Compound  Space group  Theory  V/N [Å³ per atom]  expt.
CsPdBr3 (cesium palladium bromide)  Pm-3m, #221  r²SCAN+rVV10  28.6  -
Li3B5O9  C2, #5  DFT (r2SCAN)  11.6  -
Li3Ni3SnGe  R3m  DFT (r2SCAN)  12.5  -
K2ThP2 (potassium thorium phosphide)  P-3m1, #164  r²SCAN+rVV10  29.4  -
Cs2ZnSnS4 (cesium zinc tin sulfide)  C2, #5  r²SCAN+rVV10  31.6  -
o-HfO2  Pca2_1, #29  DFT-PBE  11.4  HfO2 (P21/c): volume 11.53 Å³/atom (diffraction)
Y-Mn-In compound YMnIn  Cmcm, #63  DFT (r2SCAN)  22.6  -
Fe-Co-Al compound Fe3Co4Al  P4/mmm, #123  DFT (r2SCAN)  11.4  -
NaLiGeO3  Cc  DFT-PBE  12.7  -
K2NbO3F  I4mm, #107  DFT (r2SCAN)  15.3  -
CsCuCl2  P-6m2  DFT-PBE  47.5  -
Cs2HgNiBr6 (cesium mercury nickel bromide)  P-6m2, #187  DFT (r2SCAN)  33.8  -